## Ag5PdSn2 (Pm)
DFT-PBEsol results
mean density of states in a window of roughly ±0.2 eV centred on EF: 0.304 states/eV per atom

## PdNi (Pmmn)
DFT-PBEsol results
lowest zone-center optical phonon frequency (negative if imaginary): 118.4 cm-1

## ZrVWC2 (R3m), +2.4% biaxial strain in the (0001) plane
DFT-PBEsol results
strain component in the direction normal to (0001): -1.627 %

## cubic FeBaO3 (Pm-3m, cubic)
DFT-HSE06 results
calculated electronic band gap: 0.00 eV

## rhombohedral NiCoSi4 (R-3m, rhombohedral), -0.8% equibiaxial strain in (0001)
DFT-PBE results
V/N: 13.0 Å^3/atom

## cubic PbLa3 (Pm-3m, cubic)
DFT-PBE results
mean density of states in a window of roughly ±0.2 eV centred on EF: 1.466 states/eV per atom

## gray selenium (Se)
PBE+D3(BJ) results
V/N: 24.4 Å^3/atom
lab value: volume 26.10 Å³/atom (diffraction)

## orthorhombic Li3PS2Se2 (Fmm2, orthorhombic), uniaxially strained by -4.5% along [001]
GW (G0W0 from PBE) results
calculated electronic band gap: 3.16 eV

## θ-dinickel silicide (P63/mmc, hexagonal)
DFT (LDA) results
ΔEf: -0.55 eV atom⁻¹
lab value: Ni2Si (δ, orthorhombic, Pnma): formation enthalpy -33.6 kcal/mol

## trigonal Al2ScInN4 (P3m1, trigonal)
PET-MAD-S 1.6 (machine-learned potential) results
bulk modulus: 168 GPa

## orthorhombic Zn5CdO6 (Amm2, orthorhombic)
r2SCAN+rVV10 results
remark: doubtful: it includes the strain energy of another functional's geometry
ΔEf: -1.28 eV atom⁻¹

## tetragonal cadmium ferrite (I41/amd, tetragonal), +1.5% shear, axes [110] and [001]
DFT-PBEsol results
net spin moment: 0.00 μB per atom

## MgZnSe2 (P3m1), +0.8% biaxial strain in the (0001) plane
DFT-PBE results
energy relative to the unstrained structure: 0.834 meV/atom
mean in-plane normal stress in the tension-positive convention: 0.727 GPa

## orthorhombic Al2Ga2AsP3 (Fmm2, orthorhombic)
DFT-PBE results
hole effective mass (harmonic mean over directions): 0.248 m_e

## orthorhombic TiWO4 (Cmmm, orthorhombic)
DFT (LDA) results
mean density of states in a window of roughly ±0.2 eV centred on EF: 0.564 states/eV per atom

## Nb2O5 (Pbam), +0.75% biaxial strain in the (010) plane
DFT-PBE results
average electron effective mass: 0.98 m_e
lab value: unstrained Nb2O5 (phase not stated): electron mass 3 m_e (density-of-states)

## ReSSe (P-6m2)
PBE+D3(BJ) results
lattice parameter a: 3.152 Å
c-axis length: 12.37 Å
density ρ: 9.281 g/cc
mean distance to the closest neighbouring atom: 2.466 Å

## Al5P4As (I-4), -1% biaxial strain in the (001) plane
DFT-PBEsol results
average electron effective mass: 0.31 m_e

## CuFePO4 (Pnma)
DFT-r2SCAN results
net spin moment: 0.57 μB per atom

## MoSeTe, nanosheet
DFT-r2SCAN results
WF: 4.74 eV

## ZrTi7N8 (C2/m), -0.5% biaxial strain in the (001) plane
AM05 results
mean density of states in a window of roughly ±0.4 eV centred on EF: 0.397 states/eV per atom

## tetragonal ZrHfN2 (P4/mmm, tetragonal)
DFT-PBEsol results
remark: without LO-TO splitting
highest phonon wavenumber at q = 0 (without LO–TO splitting): 522 cm-1

## monoclinic chromium diiodide (P21, monoclinic), +1.5% equibiaxial strain in (010)
r2SCAN+D3(BJ) results
longest I–neighbour distance in the first coordination sphere: 2.762 Å
strain component in the direction normal to (010): -0.917 %

## tetragonal BeCd2SSe2 (I-4m2, tetragonal)
DFT-r2SCAN results
average electron effective mass: 0.17 m_e